First-principles data

## orthorhombic ordered In0.25Ga0.75Sb [Pmm2]
GGA-PBE results
density: 5.322 g/cm^3
nearest-neighbor distance averaged over all atoms: 2.715 angstrom
lattice parameter along the a axis: 4.482 angstrom
length of lattice vector b: 8.966 angstrom
cell parameter along the c axis: 6.297 angstrom
avg. NN distance at the Ga site (4 neighbors): 2.707 angstrom

## orthorhombic PbSi4CGe4 [Imm2]
MACE-MPA-0 (machine-learned potential) results
compression modulus: 70 GPa

## orthorhombic VTiO4 [Cmmm], +1.5% biaxial strain in the (100) plane
PET-OMat-S (machine-learned potential) results
average volume per atom: 11 Å³/atom

## Mn2Fe3Ni7 [Fmmm], -1% biaxial strain in the (001) plane
GGA-PBEsol results
largest Mn–ligand distance in the first coordination shell: 2.569 angstrom
ε_zz (z normal to the (001) plane): 0.750 %

## monoclinic SnTiS4 [Pc], +1.2% biaxial strain in the (001) plane
DFT-LDA results
elastic strain energy: 1.723 meV atom⁻¹
half-trace of the in-plane stress tensor (compression negative): 1.211 GPa

## hexagonal AlTi [P-6m2], -1.6% biaxial strain in the (11-20) plane
PET-OMat-S (machine-learned potential) results
average volume per atom: 16 Å³/atom

## trigonal GaBP2 [P3m1], +0.5% biaxial strain in the (0001) plane
GGA-PBEsol results
theoretical smallest valence-to-conduction band gap at the same k-point: 0.944 eV

## tetragonal PbSnCs2Cl6 [P4/mmm]
DFT-LDA results
average volume per atom: 33 Å³/atom

## Ni [Fm-3m]
r²SCAN results
density of states within about 0.2 eV of the Fermi energy: 1.375 states/eV per atom
average Fermi velocity: 3.319 10⁵ m/s
spin polarization near the Fermi level: -79.74 %
largest local spin magnetic moment μ_spin: 0.762 μB
measured: ordered moment 0.6 μB (for Ni, reduced to saturation at 0 K)

## In3ScN4 [Pc], on the lattice of In3AlN4
GGA-PBEsol results
average electron effective mass: 0.18 m₀

## cubic AlFeLa2O6 [Fm-3m]
PBEsol+U results
largest local spin magnetic moment μ_spin: 3.901 μB

## SnGe2SiO8 [C2/m], +1% uniaxial strain along [001], other dimensions held
PBE+D3(BJ) results
directionally averaged hole effective mass (harmonic mean): 1.475 m₀

## GeS2, sheet, +3% uniaxial strain in its plane, at right angles to a shortest lattice vector, other dimensions held
vdW-DF-cx results
elastic strain energy: 8.185 meV atom⁻¹
σ_2D (uniaxial, tensile positive): 2.060 N/m

## ZnIn2Se4 [I-4], -2% biaxial strain in the (001) plane
GGA-PBE results
lowest ω_opt(Γ) (< 0 if imaginary): 64.35 cm⁻¹

## V [Im-3m]
MACE-MPA-0 (machine-learned potential) results
average volume per atom: 13 Å³/atom
measured: volume 13.85 Å³/atom (diffraction)

## monoclinic AlAg [Pm], +3% biaxial strain in the (001) plane
r²SCAN results
largest Ag–ligand distance in the first coordination shell: 3.023 angstrom
ε_zz (z normal to the (001) plane): -3.086 %

## Li2TaNbO6 [R3], +3% uniaxial strain along [0001]
GGA-PBE results
lattice parameter along the a axis: 5.150 angstrom
cell parameter along the c axis: 14.38 angstrom
density: 5.787 g/cm^3
nearest-neighbor distance averaged over all atoms: 1.937 angstrom
shortest O–neighbor distance in the first coordination shell: 1.895 angstrom
largest O–ligand distance in the first coordination shell: 2.320 angstrom

## trigonal Ti2ZrN3 [P-3m1], +3% biaxial strain in the (0001) plane, other dimensions held
PET-MAD-S 1.6 (machine-learned potential) results
elastic strain energy: 29.05 meV atom⁻¹
half-trace of the in-plane stress tensor (compression negative): 14.32 GPa

## hexagonal MoMn2Sr3O9 [P63/mmc]
PBE+U results
average volume per atom: 13 Å³/atom

## trigonal GaIn5N6 [P3m1]
PET-OMat-S (machine-learned potential) results
average volume per atom: 15 Å³/atom

## orthorhombic AlGaInP3 [Imm2]
MACE-MPA-0 (machine-learned potential) results
remark: without LO-TO splitting
ω_max(Γ): 411 cm⁻¹

## Sn3ZrS8, freestanding sheet, -0.75% uniaxial strain in its plane, at right angles to a shortest lattice vector
DFT-LDA results
valence band maximum below the vacuum level: 6.8 eV

## CdZn5Sb4 [P-42m]
GGA-PBEsol results
density of states within about 0.2 eV of the Fermi energy: 0.228 states/eV per atom

## Mg3Zn5S8 [Pm]
r²SCAN results
remark: doubtful: it includes the strain energy of another functional's geometry
ΔH_f: -1.2 eV per atom